DFT results

At the PBE+D3(BJ) level, a (100)-oriented surface of In₅P₂As₂Sb in Imm2, #44 (6.6-Å-thick slab) shows a calculated smallest direct gap of 0.740 eV. At the optB88-vdW level, the neutral V_Te defect (site 3 of 8) in MoW₃Te₈ in Pm, #6 (24-atom host supercell) shows a density of states within about 0.4 eV of the Fermi level of 0.390 states/eV per atom. At the RPBE+D3 level, InSbTe₃ in R3m, #160 (remark: doubtful) shows a density of states within about 0.2 eV of the Fermi level of 0.153 states/eV per atom. According to DFT (PBE), alumotantite (aluminum tantalate) (remark: doubtful: it includes the strain energy of another functional's geometry) has an energy of formation of -3.0 eV/atom. At the DFT (PBEsol) level, a (001)-oriented surface of monoclinic cobalt diantimonide (8.6-Å-thick slab) shows a surface energy of 1.0 J/m2. According to DFT (PBE), the neutral v_V defect in Ta₂VB₆ in R-3m, #166 (supercell size: 36 atoms, reference: pure elements) has a defect formation energy of 0.9 eV. According to DFT (PBEsol), S substituting for Sb (next to 1 Al and 3 Ga) in InGaAlSb3 in P3m1 (1 in 12) has a lattice constant a of 4.432 Å, a lattice constant c of 10.70 Å, a mean distance from the doped site to its 4 nearest neighbours of 2.536 Å and a change in volume per atom of -1.697 %. At the PW91 level, WGeSi in I4mm shows a density of states within about 0.2 eV of the Fermi level of 0.158 states/eV per atom and a mean Fermi velocity of 4.980 10⁵ m/s. According to DFT (PBEsol), a (100)-oriented surface of Ni₃Fe in I4/mmm, #139 (3.5-Å-thick slab) has a surface energy of 2.7 J/m2. At the DFT-LDA level, the Zn_Al defect (site 1 of 2) in B₃Al₂P₅ in Cm, #8 (1-in-6 replacement) (remark: doubtful) shows a net spin moment of the cell of 0.000 μB and a largest spin moment on one atom of 0.000 μB. At the DFT (PBEsol) level, a (110)-oriented surface of β-tin in I4₁/amd, #141 (4.1-Å-thick slab) shows a work function of 4.5 eV. When Sn (β (white), I41/amd) is measured, the work function is 4.42 eV (photoelectric). At the DFT (PBE) level, a (100) thin film of manganese phosphide (thickness ≈ 8 Å, As substituted for the outermost P) shows a net moment of 1.0 μB/atom. According to revPBE, the (11-20) surface of GaAlN2 in P3m1 (9.4 Å film) has a calculated band gap of 2.5 eV. At the PET-MAD-S 1.6 (machine-learned potential) level, the neutral V_Al defect in ScAlN₂ in C2/m, #12 (+1% biaxial strain in the (11-20) plane (cubic {110}), 36-atom supercell, referenced to the pure elements) shows a defect formation energy of 8.6 eV. At the optB86b-vdW level, a nanosheet of Ge₂SSe in Pmc2₁, #26 (2 layers thick) shows a calculated smallest direct gap of 1.294 eV. In experiments on bulk Ge2SSe (alloy, Pnma), the smallest direct gap is 1.38 eV (polarised absorption and photoreflectance). According to DFT (PBEsol), a neutral Zr vacancy in monoclinic ZrO2 in P21/c (24-atom cell, Zr-rich) has a defect formation energy of 16.7 eV. According to DFT-LDA, the (110) surface of FePt2Hg in P4/mmm (4.1 Å film) (remark: doubtful: it includes the strain energy of another functional's geometry) has a surface energy of 2.3 J/m2. At the r2SCAN meta-GGA level, the neutral Al_As defect in zinc-blende aluminum arsenide in F-43m, #216 (32-atom host supercell) shows a largest spin moment on one atom of 0.168 μB. At the DFT (PBEsol) level, Ag₆AsPO₈ in P23, #195 (remark: doubtful) shows a density of states within about 0.4 eV of the Fermi level of 0.073 states/eV per atom. At the DFT (PBEsol) level, cubic Ti₃Sb shows a lattice constant a of 5.151 Å. Measurements on it find a = 5.217 Å (A15). At the DFT (PBE) level, the Ga_Sn defect in SnSi₃Ge₄ in P3m1, #156 (1-in-4 replacement) shows a density of states within about 0.4 eV of the Fermi level of 0.087 states/eV per atom. According to MACE-MPA-0 (machine-learned potential), a (11-20)-oriented surface of Ga₂NAs in P3m1, #156 (9.0-Å-thick slab) has a surface energy of 0.1 J/m2. According to PBE+D3(BJ), a nanosheet of ZrPtSe₂Te₂ in Pm, #6 (1-layer) has a calculated smallest direct gap of 0.560 eV. At the DFT-LDA level, a (010)-oriented surface of Al₃PAsSb in Cm, #8 (8.2-Å-thick slab) shows a calculated smallest direct gap of 1.233 eV.